Compound, Space group, System, Method, Remark, Result, measured
Cd5SSe4, I-4m2, "(100) surface, 8.5 Å film", DFT (r2SCAN), -, calculated smallest direct gap 1.812 eV, -
Ag5Se, P-62m, -, DFT-PBEsol, -, formation energy 0.02 eV/atom, -
PdAu2Cu4Sn5, P3m1, "neutral Pd on the Sn site (site 5 of 5), 36-atom cell, from the pure elements", DFT (r2SCAN), doubtful, ΔEf 0.08 eV, -
V5MoSi2, P-4m2, "Ti substituting for V (site 1 of 2), 1 in 20", r2SCAN+rVV10, -, substitution energy E_sub 0.30 eV, -
GeP, R-3m, "nanosheet, 2 layers", HSE06+D3(BJ), -, calculated bandgap 1.18 eV, bulk GeP (C2/m): band gap = 0.9 eV
CuAgB2C8N8, F-43m, -, DFT (r2SCAN), -, median photon energy hν for optical transitions 7.925 eV, -
Ag2CrGaF8, Cmmm, "(010) surface, 7.6 Å film", hybrid DFT (HSE06), -, EA 4.05 eV, -
In6N5As, Cm, -, DFT (r2SCAN), -, calculated energy gap between occupied and unoccupied states 0.017 eV, -